Simulation summary

formula; symmetry; system; functional; remark; result; experiment
HfPtAu7; Imm2; -; DFT-PBEsol; -; elastic Debye temperature θD 150.1 K; -
galena (PbS); -; (110) in-plane biaxial strain of +0.5%; AM05; -; calculated direct band gap 0.440 eV; unstrained PbS (rocksalt, Fm-3m): smallest direct gap 0.41 eV (300 K, direct)
InGa6As3Sb4; R3m; -3% biaxial strain in the (0001) plane; DFT-HSE06; -; calculated electronic band gap 0.0 eV; -
CaHfN2; P4/nmm; -; PET-OMat-S (machine-learned potential); -; bulk modulus 116 GPa; -
VHfTaTe6; R3; -; r²SCAN+D3(BJ); doubtful: it includes the strain energy of another functional's geometry; formation enthalpy -0.6 eV atom⁻¹; -
RuAu2O2F4; C2/m; -; DFT-PBEsol; -; calculated electronic band gap 0.0 eV; -
TiAlO3; R-3; (0001) in-plane biaxial strain of +0.5%; DFT-PBEsol; -; "density of electronic states g(E) within roughly 0.2 eV on either side of the Fermi level 0.395 states/eV per atom; spin polarization ratio near the Fermi energy 98.10 %; highest spin moment of any atom 0.829 μB; E(ε) − E(0) 0.561 meV atom⁻¹; direction-averaged in-plane stress σip (positive for tension) 2.122 GPa"; -
WS2; P-6m2; -; DFT (LDA); -; orientationally averaged effective hole mass (harmonic average) 0.911 mₑ; WS2 (single layer, P63/mmc): hole mass 0.39 m_e (monolayer, film, 300 K, parabolic fit of ARPES bands)
Ba2AlNbO6; Fm-3m; (111) in-plane biaxial strain of -1%; DFT-HSE06; -; "calculated direct band gap 4.610 eV; E(ε) − E(0) 3.540 meV atom⁻¹; direction-averaged in-plane stress σip (positive for tension) -4.213 GPa"; -
TaTiPt10; Pmmm; -; DFT-r2SCAN; -; volume 15 Å3/atom; -
AlBrI2; P-1; P = 8 GPa; PET-OMat-S+D3(BJ) (machine-learned potential); -; volume 26 Å3/atom; -
alpha-PbO; -; +4.5% shear, axes [100] and [001]; r²SCAN+rVV10; -; calculated direct band gap 2.680 eV; unstrained PbO (P4/nmm): smallest direct gap 2.84 eV (300 K, optical absorption)
CaCuO2; Cmmm; P = 12 GPa; HSE12; doubtful; calculated direct band gap 0.607 eV; -
Ti2V3Fe; R-3m; -; SevenNet-0 (machine-learned potential); -; bulk modulus 165 GPa; -
UPdBi2; P4/nmm; -; DFT-r2SCAN; -; volume 26 Å3/atom; -
wolframite-type NiMoO4; -; P = 10 GPa; DFT-HSE06; -; "unit-cell edge length a 4.512 Å; b-axis lattice constant 5.582 Å; lattice constant c 4.787 Å; density 6.024 g/cc; average nearest-neighbor distance 1.835 Å; shortest Mo–X distance (X in the first shell) 1.764 Å"; -
beta-O; R-3m; -; PBEsol+D3; -; "orientationally averaged effective hole mass (harmonic average) 3.354 mₑ; highest spin moment of any atom 1.000 μB"; -
Ga2TeSe; P-6m2; -; HSEsol; -; calculated electronic band gap 0.9 eV; GaTe0.5Se0.5 (alloy, monoclinic, C2/m): band gap 1.8 eV (nanostructure, photoluminescence)
CO2-I; -; -; PET-OMat-S+D3(BJ) (machine-learned potential); -; volume 15 Å3/atom; volume 14.82 Å³/atom (150 K, diffraction)
In5BAlN7; R3m; -; DFT-PBEsol; doubtful; electron effective mass 0.31 mₑ; -
Cd3SeTe2; P-3m1; -; r²SCAN+rVV10; doubtful: two programs disagree under rev-vdW-DF2; volume 26 Å3/atom; -
Cu2HgPbS2Te2; Fmm2; -; DFT-HSE06; doubtful: it includes the strain energy of another functional's geometry; formation enthalpy -0.2 eV atom⁻¹; -
Y2S2Se; Immm; cell parameters taken from Bi2S2Se; TASK; -; electron effective mass 0.57 mₑ; -
Se2S; P21; -2.4% biaxial strain in the (001) plane; r²SCAN+D3(BJ); doubtful: it relaxed to a cell whose proportions differ from the given one's by over 8%; electron effective mass 0.41 mₑ; -